First-principles data

formula  space group  system  theory  remark  calculated smallest direct gap [eV]  observed
zirconium sulfide ZrS2  P4_2/nmc, No. 137  -  GLLB-SC  -  1.908  -
GeS  R3m  -2% uniaxial strain along [0001]  PBEsol0  doubtful: the step to a band edge, which was taken from another method's bands, may not hold here  0.599  unstrained GeS (Pnma): smallest direct gap 1.6 eV (single crystal, room-temperature absorption)
Sn2GeSiO8  I-4, No. 82  +1.6% biaxial strain in the (110) plane, other dimensions held  HSE06@PBE  -  3.039  -
B3 ZnO  -  -  LDA  -  0.703  band gap 3.27 eV (zinc blende)
NaCl-type MgTe  -  -  GW (G0W0@PBE)  -  3.056  MgTe (zincblende, F-43m): band gap 3.4 eV (direct, low temperature)
MgGeN2  R3m, No. 160  -  GW (G0W0@PBEsol)  -  1.345  MgGeN2 (Pna21): band gap 4.28 eV (film, optical transmittance)
Ga7P5As2  R3m  -  HSE06  -  1.930  -
BiSb3Se3Te3  R3m, No. 160  -2.25% biaxial strain in the (001) plane  HSEsol  -  0.298  -
barium lead zirconium oxide BaPbZr2O6  Cm, No. 8  -1.5% biaxial strain in the (100) plane  HSE06@PBE  -  5.354  -
MgZnSSe  P3m1, No. 156  +3% biaxial strain in the (0001) plane  r2SCAN  -  2.159  -
Zr2GeSiO8  R3m, No. 160  at 1.5 GPa  LDA  -  4.556  -
ε-InSe  -  -2.4% biaxial strain in the (0001) plane  LDA  -  0.504  unstrained InSe (P-6m2): band gap 1.31 eV (4 K, near-band-edge photoluminescence peak)
HfPtS4  P2/m  -  LDA  -  0.790  -
vacancy-ordered double perovskite Cs2PtI6  -  -2.4% biaxial strain in the (001) plane  HSE06@PBE  -  1.102  unstrained Cs2PtI6 (Fm-3m): optical gap 1.3 eV (powder, UV-vis-NIR with integrating sphere)
YInGa2Al2N6  Cm  -  PBE  -  1.756  -
AsB3O6  C2  +1% uniaxial strain along [001]  HSE06@PBE  -  6.440  -
aluminum sulfide Al2S3  R-3, No. 148  on the lattice of Cr2S3  B3LYP  -  3.655  unstrained Al2S3 (P61): band gap 4.1 eV
GeSi2O6  C222  -1% uniaxial strain along [001]  PBE  -  4.580  -
BiInSe2Te  R3m, No. 160  -  r²SCAN+D3(BJ)  -  0.660  -
antifluorite K2PtCl6  Fm-3m, No. 225  -  HSE06@PBE  -  3.144  -
magnesium cadmium zinc oxide MgCdZn2O4  Amm2, No. 38  +1.2% biaxial strain in the (001) plane  HSE06@PBE  -  2.233  -
WMoSSe3  P3m1  -  PBE0@PBE  -  2.465  -
La2TaNbO8  P2  on the lattice of Lu2TaNbO8  LAK  -  4.445  -
Hg3S2Se  P3m1, No. 156  -  PBE0  -  0.640  -
AlBN2  P3m1, No. 156  -4.5% biaxial strain in the (0001) plane  HSE06@PBE  -  5.669  -
barium strontium titanium oxide BaSr2Ti3O9  P4/mmm, No. 123  -0.8% biaxial strain in the (001) plane  HSE03  -  3.201  -
aluminum gallium nitride AlGaN2  P3m1, No. 156  -  SCAN  -  3.463  -
barium strontium zirconium oxide BaSrZr2O6  P4/mmm, No. 123  -  GW (G0W0@PBE)  -  4.814  -
MgHgO2  P3m1  -  PBEsol0  -  1.493  -
cubic BaTiO3  Pm-3m, No. 221  +1.8% shear strain between [001] and [110]  GW (G0W0@PBE)  -  3.081  unstrained BaTiO3 (Pm-3m): band gap 3.41 eV (thermal gap from high-temperature equilibrium conductivity (above 600 C), conductivity minimum vs PO2)
Na2SO4-V  -  -  r2SCAN  -  6.045  -
Ge2ZnO3  C2/m, No. 12  -  HSE06@PBE  -  3.133  -